How well do first-principles methods describe α-LaB3O6?

Density: calculated: r²SCANh 4.23 g/cm³; r²SCAN+rVV10 4.25 g/cm³; PBEsol 4.26 g/cm³; HSE06 4.2 g/cm³; PBE 4.1 g/cm³; r2SCAN 4.2 g/cm³ | lab: 4.18 g/cm³ (monoclinic, single crystal); 4.219 g/cm³ (single crystal, calculated from X-ray cell); 4.2 g/cm³ (single crystal, X-ray density, X-ray diffraction)
Volume: calculated: PBEsol 10.42 Å³/atom; PET-OMAD-S (machine-learned potential) 10.83 Å³/atom; r²SCANh 10.51 Å³/atom; HSE06 10.57 Å³/atom; r2SCAN 10.56 Å³/atom; PBE 10.83 Å³/atom; r²SCAN+rVV10 10.44 Å³/atom | lab: 10.60 Å³/atom (diffraction)